compound  symmetry  method  result  lab value
Sr3Ge4O7Se4  Cm  r2SCAN meta-GGA  computed minimum direct band gap 2.83 eV  -
Cs3Rb3Au2(N3)4  C2/m  HSE06 hybrid DFT  computed minimum direct band gap 2.28 eV  -
Li7SbO6  R3  r2SCAN meta-GGA  computed minimum direct band gap 4.69 eV  -
Na4SnSe4  P-42_1c  HSE06 hybrid DFT  computed minimum direct band gap 2.46 eV  -
Cs2PdSb2  Cmcm  HSEsol  computed minimum direct band gap 1.50 eV; ρ_calc 5.36 g/cc; formation energy with respect to competing phases -61 meV per atom  -
TlIn3S5  C2/m  HSE06 hybrid DFT  computed minimum direct band gap 2.68 eV; ρ_calc 5.33 g/cc; formation energy with respect to competing phases -3 meV per atom  -
Sr2Cu3O4Cl2  I4/mmm  r2SCAN meta-GGA  computed minimum direct band gap 1.25 eV  -
Tl2MnI4  Cmmm  r²SCAN+U  computed minimum direct band gap 2.77 eV  -
alpha-PbO2-type silica  -  r²SCAN0  computed minimum direct band gap 9.70 eV; ρ_calc 4.44 g/cc  density = 4.2949 g/cm³ (seifertite); SiO2 (P42/mnm): optical gap = 8.75 eV (single crystal, 290 K, optical absorption threshold)
RbY2SbSe5  Pm  HSE06 hybrid DFT  computed minimum direct band gap 1.93 eV  -
Cs2In2ClF5  I4mm  HSE06 hybrid DFT  computed minimum direct band gap 4.41 eV  -
LiBiO3 (lithium bismuthate)  Pnna  HSE06 hybrid DFT  computed minimum direct band gap 2.28 eV  LiBiO3 (Pccn): optical gap = 1.8 eV (diffuse reflectance)
TlAgS  Pnma  HSE06 hybrid DFT  computed minimum direct band gap 1.07 eV  -
HgCdSe2  Pna2_1  HSE06 hybrid DFT  computed minimum direct band gap 0.72 eV  -
NaCuZrS3  Cmcm  r2SCAN meta-GGA  computed minimum direct band gap 0.82 eV  band gap = 1.4 eV (powder, diffuse reflectance)
CsSnIO6  P312  HSE06 hybrid DFT  computed minimum direct band gap 4.37 eV  -